vdW-DF-C09 run on NbO5Ta (space group Cm, monoclinic), (010) slab, 5.8 Å film (remark: doubtful: it includes the strain energy of another functional's geometry) finished: surface energy γ = 0.95 J m⁻²
PBEsol run on Zr2HfGeO8 (space group I-4), N substituting for O (3-fold site), 1 in 16 (remark: doubtful) finished: largest atomic spin magnetic moment = 0.493 μ_B
PBE run on AlN2W (space group P3m1, trigonal) (remark: doubtful: it includes the strain energy of another functional's geometry) finished: formation energy = -0.75 eV/atom
HSE03 run on BiSbSe2Te, freestanding sheet finished: ionization potential = 5.83 eV
PBE run on ZrTiN2 (space group Pmmn) finished: N(E) within ~0.2 eV of EF = 0.337 states/eV per atom
PET-OMAD-S (machine-learned potential) run on ordered Hf0.5Zr0.5Te0.25SSe0.75, freestanding sheet finished: enthalpy of mixing from the two-dimensional end members Hf2Zr2S5Se3 and Hf2Zr2Te5Se3 of the same structure type = -1.848 meV atom⁻¹
PBEsol run on Ge3C (space group P-4m2), (100) surface, 12.7 Å film finished: surface energy γ = 0.73 J m⁻²
PBEsol run on LuORbS (space group R3m, rhombohedral), (11-20) slab, 5.5 Å film finished: ionization potential = 3.87 eV
r²SCAN run on stannite Cu2HgSiTe4 (space group I-42m), Ga substituting for Si, 1 in 4 finished: a = 6.133 Å, c-axis length = 11.97 Å, average distance from the dopant site to its 4 nearest neighbors = 2.624 Å, relative variation of the volume per atom = 0.356 %
MACE-MPA-0+D3(BJ) (machine-learned potential) run on ZnGeN2 (space group R3m) (remark: without LO-TO splitting) finished: top zone-centre optical mode = 729 1/cm [lab value: ZnGeN2 (Pna21): highest zone-centre phonon = 785.9 cm⁻¹ (single crystal, polarized micro-Raman)]
PBE run on SiGe5N8 (space group I-4) finished: direction-averaged optical dielectric constant = 5.616, directionally averaged long-wavelength refractive index = 2.370
PBE run on GeN4Sn2 (space group R3m, rhombohedral) finished: mean atomic volume = 12.5 Å3/atom
PBE run on Ni3Pt2 (space group C2/m, monoclinic) finished: a = 8.250 Å, b lattice parameter = 3.741 Å, c-axis length = 5.849 Å, ρ = 14.50 g/cm3, ⟨dNN⟩ = 2.572 Å, ∠(a, c) of the conventional cell = 134.1 degrees
PBE run on Ba3O9SnTiZr (space group Amm2, orthorhombic) finished: formation energy = -2.84 eV/atom
MACE-MPA-0+D3(BJ) (machine-learned potential) run on ordered BaNCSI0.5Cl0.5 (space group Pm, monoclinic) finished: mean atomic volume = 26.0 Å3/atom
PBE+D3(BJ) run on ordered Ge0.125Sn0.875 (space group P-43m, cubic), neutral interstitial Ge (Ge(i)), 32-atom cell, Sn-rich (remark: doubtful) finished: formation enthalpy = 1.62 eV
PBEsol run on ordered CoGe0.5Si0.5 (space group P21, monoclinic), (100) slab, 4.5 Å film finished: ⟨dNN⟩ = 2.319 Å, extent of the slab's atomic coordinates along the surface normal = 3.084 Å, closest atom–atom distance = 2.274 Å
PBE+D3(BJ) run on CdSiP2 (cadmium silicon phosphide) (space group R3m, rhombohedral), (11-20) slab, 7.8 Å film finished: ionization potential = 5.14 eV
LDA run on Li2PdO2 (space group Immm), N substituting for O, 4.17% N finished: net spin magnetic moment per cell = 0.998 μ_B, largest atomic spin magnetic moment = 0.326 μ_B
HSE06@PBE run on Sn2GeSeTe2 (space group P21/m), (010) surface, 4.3 Å film finished: electron affinity χ = 3.69 eV
PBEsol run on GeHgSb2 (space group R3m, rhombohedral), (11-20) slab, 6.7 Å film finished: surface energy γ = 0.31 J m⁻²
PBEsol run on Ga3Sn, (010) slab, about 8 Å thick (on the ordered crystal's own axes) finished: vacuum work function = 4.33 eV
revPBE run on HgPb4Pt (space group I422, tetragonal), (100) slab, 15.1 Å film finished: vacuum work function = 3.61 eV
r²SCAN run on CsCl-type ruthenium aluminide, (110) slab, 8.4 Å film finished: N(E) within ~0.2 eV of EF = 0.804 states/eV per atom
PBE run on Ga2Al2SiO8 (space group C2/m) finished: theoretical band gap = 3.16 eV
revPBE run on CdGa2PdSr (space group P4/nmm, tetragonal), (110) slab, 6.6 Å film (remark: doubtful: it includes the strain energy of another functional's geometry) finished: surface energy γ = 0.81 J m⁻²
RPBE run on Fe2Mn (space group P-3m1, trigonal), (0001) slab, 6.0 Å film (remark: not the ground state; doubtful) finished: N(E) within ~0.2 eV of EF = 1.298 states/eV per atom, degree of spin polarisation around EF = -13.60 %, largest atomic spin magnetic moment = 1.392 μ_B
PBEsol run on rock-salt YSb (space group Fm-3m), (001) surface, 9.2 Å film finished: surface energy γ = 0.65 J m⁻²
LDA run on ILiO4 (space group I41/a, tetragonal), freestanding sheet, 5 layers finished: electron effective mass = 0.63 m_e
PBE run on Na3PSe4 (space group P-421c), (100) surface, 11.0 Å film finished: ⟨dNN⟩ = 2.515 Å, extent of the slab's atomic coordinates along the surface normal = 10.26 Å, closest atom–atom distance = 2.214 Å
r²SCAN run on Ge3Si5Sn6 (space group P1, triclinic) finished: N(E) within ~0.4 eV of EF = 0.072 states/eV per atom
r²SCAN run on C3Mo2Ta2 (space group Cm, monoclinic) finished: theoretical band gap = 0.00 eV